Calculated properties

According to HSE03, ZrPtSi (space group F-43m) has a calculated smallest direct gap of 2.297 eV.
According to HSE06@PBE, ordered Cd₀.₅Zn₀.₅Se (space group P3m1) has a calculated smallest direct gap of 1.523 eV. In experiments on Cd0.5Zn0.5Se (alloy, F-43m), the band gap is 2.1 eV (experimental value quoted from Adachi's 2009 compilation).
According to HSE06 hybrid DFT, As₂In₃P (space group P3m1) ((0001) biaxial strain, ε = +3%) (remark: doubtful: the step to a band edge, which was taken from another method's bands, may not hold here) has a calculated smallest direct gap of 0.202 eV. Measurements on unstrained As2In3P (alloy, F-43m) find a band gap of 0.7 eV (0 K, transmission edge and photoluminescence).
At the HSE06@PBE level, AlGaSe₃ (space group Cm) shows a calculated smallest direct gap of 1.688 eV.
According to DFT (PBE), GaCdInO4 (space group R3m) (on the lattice of ScCdInO4) has a calculated smallest direct gap of 0.380 eV.
According to SCAN, GeO₆Si₂ (space group C2) ((001) biaxial strain, ε = -2%) has a calculated smallest direct gap of 5.337 eV.
According to PBEsol0, O₈PbSiTi₂ (space group P3m1) (under 1 GPa pressure) has a calculated smallest direct gap of 4.097 eV.
According to PBE0@PBE, ordered W₀.₂₅Mo₀.₇₅O₃ (space group Pm) has a calculated smallest direct gap of 4.620 eV.